DFT results

Compound & Symmetry & Case & observed & Functional & Remark & Result \\
\hline
magnesium hafnate (MgHfO$_3$) & #148 & ion: O, by: vacancy, directions: 3 & - & r2SCAN (on a learned potential's structures, which DFT didn't relax again where its forces were small, with any size correction from that potential's own relaxations) & - & migration barrier for O by vacancies in all three directions 0.94 eV \\
ordered Bi$_2$Te$_{2.5}$S$_{0.5}$ & #166 & - & - & r2SCAN & - & binding energy of a hydrogen-like donor 1.3 meV; orbital radius of a hydrogen-like donor 107.6 Å; static permittivity that screens a point charge 55.7 \\
wolframite-type MgWO4 & P2/c & - & volume = 10.98 Å³/atom (diffraction) & r2SCAN+rVV10 & - & volume 11 Å³ per atom \\
(2 2 1) V$_3$Te surface & #223 & - & - & r2SCAN & - & surface energy 1.9 J/m² \\
MgIn$_7$Nb$_8$F$_{48}$ & #148 & - & - & PBEsol & the magnetic order is undecided & magnetic moment 0.0 μB per atom \\
RbBaTaS$_4$ & #62 & - & - & HSE06 & - & calculated least direct gap 3.43 eV; calculated band gap with spin-orbit coupling 3.42 eV \\
Mg$_3$Hg$_{12}$TiS$_{16}$ & #217 & - & - & r2SCAN+rVV10 & - & density 6.35 g/cm³; energy above competing phases 106 meV/atom; cohesive energy 2.66 eV/atom; states at Fermi level 0.18 per eV per atom \\
(1 1 0) Al$_2$GeTe surface & #122 & - & - & r2SCAN+rVV10 & - & semilocal electron affinity 3.77 eV; semilocal ionisation energy 5.07 eV \\
MgGa$_2$GeN$_4$ & #121 & - & - & r2SCAN+rVV10 & - & density 5.30 g/cm³; energy above competing phases 24 meV/atom; cohesive energy 4.62 eV/atom \\
KHoO2 & R-3m & - & - & r2SCAN & - & formation energy -3.1 eV per atom \\
Ti2SiC & P63/mmc & dilute Y solute & - & r2SCAN & - & heat of solution of Y 0.10 eV; heat of solution of Y at saturation 1.80 eV; change of volume by one atom of Y 12.4 Å³ \\
PrNi$_2$Bi$_2$ & #129 & - & - & r2SCAN+rVV10 & - & density 10.48 g/cm³; energy above competing phases 99 meV/atom; states at Fermi level 0.42 per eV per atom \\
(1 1 0) ordered Sn$_{0.5}$Ge$_{0.5}$O$_2$ surface & #65 & - & - & r2SCAN+rVV10 & from the mean of two faces 0.4 eV apart; about 0.7 eV less on a face of like energy & semilocal electron affinity 6.41 eV; semilocal ionisation energy 8.26 eV \\
ordered Ba$_2$GeTe$_{2.5}$Se$_{1.5}$ & #1 & - & - & r2SCAN+rVV10 & - & magnetic moment 0.0 μB per atom \\
In$_5$As$_3$S$_3$ & #25 & - & - & r2SCAN & - & electronic permittivity by r2SCAN 8.14 \\
Ag$_3$Cd & #139 & - & - & r2SCAN+rVV10 & - & shear modulus 29 GPa; Young's modulus 81 GPa \\